First-principles data

Task: estimate the r2SCAN result for CoTaGe2 [No. 129].
Answer: c33 270.2 GPa, c44 122.8 GPa, Hill-averaged Poisson ratio 0.256, v_L (polycrystal) 5.396 km s⁻¹, v_t (polycrystal) 3.090 km s⁻¹ and Θ_D (elastic) 418.7 K

Task: estimate the PBEsol result for Sn4AgCuZrHf [No. 25].
Answer: DOS near E_F (about ±0.2 eV) 0.476 states/eV per atom

Task: estimate the r²SCAN+D3(BJ) result for C24H16F4I2N2 [No. 2] (remark: doubtful: the k-points may have missed a band edge, or a crossing of bands).
Answer: electron effective mass m* 6.92 m_0

Q: What does HSE06 give for NbAlCa2O6 [No. 225]?
A: The computed E_g is 4.6 eV.

Q: What does LDA give for Pt5Ni3Si4 [No. 121] (I-42m order with 42% unlike pairs)?
A: The computed E_g is 0.0 eV.

Q: What does r2SCAN give for Ga5PAs4 [Imm2]?
A: The unit cell dimension a is 3.979 Å, the b is 19.88 Å, the lattice constant c is 5.617 Å, the D_calc is 5.077 g/cm³ and the average nearest-neighbor distance is 2.417 Å.

Q: What does PET-OMat-S (machine-learned potential) give for TaNb3As2P2 [C2]?
A: The atomic volume is 17 Å3/atom.

Q: What does BEEF-vdW give for Sn2Pb3S3Te2 [No. 160] (remark: doubtful: it includes the strain energy of another functional's geometry)?
A: The formation energy per atom is -0.4 eV per atom.

Task: estimate the PBEsol+DMFT result for GaMnGe [No. 129] (+2% biaxial strain in the (001) plane, other dimensions held).
Answer: computed E_g 0.0 eV

Task: estimate the HSE06 result for SnZnAg2S4 [No. 121] (at 1.5 GPa).
Answer: computed E_g 1.5 eV

Q: What does MACE-MPA-0 (machine-learned potential) give for SnBiPS6 [No. 146]?
A: The atomic volume is 23 Å3/atom.

Task: estimate the LDA result for CoFe2Ge [No. 216] (+2% biaxial strain in the (110) plane).
Answer: DOS near E_F (about ±0.2 eV) 0.536 states/eV per atom, avg. Fermi velocity v_F 3.424 10⁵ m/s, spin polarization near E_F 20.51 %, largest local magnetic moment (spin contribution) 2.513 μ_B, MAE per atom (> 0 for easy axis) -0.018 meV atom⁻¹ and K_u -0.263 MJ/m³

Task: estimate the HSE06 result for FeTl2F5 [No. 123].
Answer: magnetic moment per atom 0.0 Bohr magnetons per atom

Task: estimate the PBEsol+DMFT result for Cu3FeNb4 [No. 123].
Answer: largest long-lived d-shell local moment in the paramagnetic state 0.477 μ_B and maximum short-time (τ = 0) d-shell moment 1.825 μ_B

Q: What does PBEsol give for HgSr2PAs [No. 36]?
A: The Θ_D (elastic) is 239.2 K.

Q: What does r2SCAN give for Al3ZnPt4Y2 [No. 115]?
A: The reflectivity R(λ = 589 nm) is 62.23 %, the real refractive index (589 nm) is 1.781, the absorption index k at 589 nm is 3.336, the real refractive index (193 nm) is 1.435 and the absorption index k at 193 nm is 1.819.

Q: What does PBEsol give for TaTi5SiC3 [No. 156]?
A: The atomic volume is 13 Å3/atom.

Task: estimate the OFR2 result for orthorhombic FeB4 (+3% uniaxial strain along [010]).
Answer: atomic volume 7 Å3/atom
When unstrained FeB4 (Pnnm) is measured, the volume is 7.28 Å³/atom (diffraction).

Q: What does PBEsol give for Al2In2BP5 [No. 8] (+2.4% biaxial strain in the (010) plane, other dimensions held)?
A: The elastic strain energy is 14.69 meV atom⁻¹ and the average in-plane stress (tensile positive) is 4.722 GPa.

Q: What does MACE-MPA-0 (machine-learned potential) give for Ni2Cr2C [No. 166]?
A: The frequency of the lowest Γ-point optical mode (negative values denote imaginary frequencies) is 74.67 cm-1.

Q: What does r²SCAN+D3(BJ) give for C6N4 [No. 215]?
A: The v_t (polycrystal) is 10.40 km s⁻¹ and the Θ_D (elastic) is 1823 K.

Q: What does rVV10 give for CrTeBr [No. 12]?
A: The K_0 is 28 GPa.

Q: What does MS0 give for Nb2Ge [No. 139]?
A: The DOS near E_F (about ±0.2 eV) is 0.499 states/eV per atom and the avg. Fermi velocity v_F is 4.731 10⁵ m/s.

Task: estimate the r2SCAN result for Zn4Pd4La3 [No. 71].
Answer: atomic volume 20 Å3/atom

Task: estimate the LDA result for InAlAs2 [P3m1] (-3% biaxial strain in the (11-20) plane).
Answer: atomic volume 24 Å3/atom

Q: What does WC give for Ba2ZnWO6 [Fm-3m]?
A: The computed E_g is 3.0 eV.

Task: estimate the PBEsol+DMFT result for SnFeMn [No. 62] (-3.6% biaxial strain in the (001) plane).
Answer: largest long-lived d-shell local moment in the paramagnetic state 2.700 μ_B and maximum short-time (τ = 0) d-shell moment 3.071 μ_B

Task: estimate the PBEsol result for GaAlTi4 [No. 65].
Answer: formation energy per atom -0.3 eV per atom

Task: estimate the MACE-MPA-0 (machine-learned potential) result for Mo2IrCo [P4/mmm].
Answer: c44 172.3 GPa, Hill-averaged Poisson ratio 0.297, v_L (polycrystal) 6.044 km s⁻¹, v_t (polycrystal) 3.245 km s⁻¹ and Θ_D (elastic) 447.3 K

Q: What does r2SCAN give for Be4Cd2Se3Te3 [No. 156]?
A: The G_VRH is 28.23 GPa, the E_Hill is 72.68 GPa, the c11 is 91.77 GPa, the c12 is 34.89 GPa and the c13 is 33.21 GPa.

Q: What does HSEsol give for ZnNi2Hf [No. 123] (remark: without LO-TO splitting)?
A: The highest-frequency Γ mode without LO–TO splitting is 219 cm-1.

Q: What does PBEsol give for Mg3STe2 [No. 44]?
A: The formation energy per atom is -1.0 eV per atom.